{"formula": "Cs2SiClBr5", "sg": "I4mm", "xc": "LDA", "volume [Å³ per atom]": 29.7}
{"formula": "trigonal GaInSeTe", "sg": "No. 156", "case": "-1.5% biaxial strain parallel to (0001)", "xc": "r2SCAN+D3(BJ)", "volume [Å³ per atom]": 29.4}
{"formula": "orthorhombic TiSe₂", "sg": "No. 62", "xc": "HSE06", "remark": "doubtful: it relaxed to a cell whose proportions differ from the given one's by over 8%", "volume [Å³ per atom]": 18.8, "experiment": "TiSe2 (P-3m1): volume 21.80 Å³/atom (diffraction)"}
{"formula": "rhombohedral NiBa₃O₄", "sg": "No. 167", "case": "uniaxial [11-20] strain of +2.4%", "xc": "r2SCAN", "volume [Å³ per atom]": 18.6}
{"formula": "orthorhombic AuNb₃", "sg": "No. 65", "xc": "rev-vdW-DF2", "volume [Å³ per atom]": 17.8, "experiment": "AuNb3 (Pm-3n): volume 17.66 Å³/atom (diffraction)"}
{"formula": "orthorhombic MoVP₂", "sg": "No. 25", "case": "1:1 superlattice", "xc": "PBEsol", "volume [Å³ per atom]": 13.5}
{"formula": "tetragonal TiHfSi", "sg": "No. 129", "case": "uniaxial [110] strain of +2.4%", "xc": "MACE-MPA-0 (machine-learned potential)", "volume [Å³ per atom]": 17.4}
{"formula": "hexagonal NbZr₂N", "sg": "No. 194", "xc": "PBEsol", "volume [Å³ per atom]": 16.4}
{"formula": "tetragonal CaCl₂", "xc": "LDA", "volume [Å³ per atom]": 26.3, "experiment": "CaCl2 (Pnnm): volume 28.09 Å³/atom (diffraction)"}
{"formula": "hexagonal LuLaO₃", "sg": "No. 187", "xc": "LDA", "volume [Å³ per atom]": 19.2}
{"formula": "tetragonal SrCsH₂F", "sg": "No. 123", "case": "+1% biaxial strain parallel to (001)", "xc": "OFR2", "volume [Å³ per atom]": 22.1}
{"formula": "orthorhombic AuP", "sg": "No. 74", "xc": "PBEsol", "volume [Å³ per atom]": 20.2}
{"formula": "orthorhombic NbInO₄", "sg": "No. 30", "xc": "r2SCAN+D3(BJ)", "volume [Å³ per atom]": 12.1, "experiment": "NbInO4 (P2/c): volume 11.96 Å³/atom (diffraction)"}
{"formula": "rhombohedral SnSc₂N", "sg": "No. 166", "xc": "r2SCAN", "volume [Å³ per atom]": 17.0}
{"formula": "tetragonal Sc₃S₄", "sg": "No. 139", "case": "-1.6% biaxial strain parallel to (100)", "xc": "BEEF-vdW", "volume [Å³ per atom]": 19.4}
{"formula": "tetragonal GaNbSc₂C", "sg": "No. 123", "xc": "PET-OMat-S (machine-learned potential)", "volume [Å³ per atom]": 17.1}
{"formula": "rhombohedral RhAgSe₂", "sg": "No. 166", "xc": "HSE06", "volume [Å³ per atom]": 19.5}
{"formula": "hexagonal CuCaAs", "sg": "No. 194", "xc": "AM05", "volume [Å³ per atom]": 19.6}
{"formula": "monoclinic In₄SiO₈", "sg": "No. 12", "xc": "MACE-MPA-0 (machine-learned potential)", "volume [Å³ per atom]": 13.6}
{"formula": "NaAgHgGeSSe3", "sg": "P1", "case": "-1% biaxial strain in the (010) plane", "xc": "PET-OMat-S (machine-learned potential)", "volume [Å³ per atom]": 27.4}
{"formula": "Ca3MgCu2", "sg": "P4/mmm", "case": "+0.5% biaxial strain in the (100) plane", "xc": "r2SCAN+D3(BJ)", "volume [Å³ per atom]": 24.5}
{"formula": "Cs2Rb2BeAsP", "sg": "R3m", "xc": "PBEsol", "volume [Å³ per atom]": 38.2}
{"formula": "cubic AlCuC₄N₄", "sg": "No. 215", "xc": "r2SCAN", "volume [Å³ per atom]": 19.7}
{"formula": "monoclinic In₂Ca₂SrAs₄", "sg": "No. 12", "xc": "PET-OMat-S (machine-learned potential)", "volume [Å³ per atom]": 29.8}
{"formula": "triclinic Rb₃CsH₄Se₄", "sg": "No. 1", "xc": "PBEsol", "volume [Å³ per atom]": 29.3}
{"formula": "monoclinic Mg₂Si₂P₃Sb", "sg": "No. 5", "xc": "SevenNet-l3i5 (machine-learned potential)", "volume [Å³ per atom]": 23.3}
{"formula": "cubic MnMo₂W", "sg": "No. 216", "xc": "AM05", "volume [Å³ per atom]": 14.2}
{"formula": "rhombohedral Zn₄S₂SeTe", "sg": "No. 160", "xc": "LDA+U", "volume [Å³ per atom]": 21.0}
{"formula": "orthorhombic InCuSTe", "sg": "No. 24", "xc": "optPBE-vdW", "volume [Å³ per atom]": 26.7}
{"formula": "tetragonal ZnTaGe₂", "sg": "No. 123", "xc": "r2SCAN+rVV10", "volume [Å³ per atom]": 16.3}
{"formula": "monoclinic Cd₂MgSeSTe", "sg": "No. 8", "case": "+2% biaxial strain parallel to (001)", "xc": "PBEsol", "volume [Å³ per atom]": 28.6}
{"formula": "tetragonal Ga₂In", "sg": "No. 141", "xc": "PET-OMat-S (machine-learned potential)", "remark": "doubtful", "volume [Å³ per atom]": 22.4}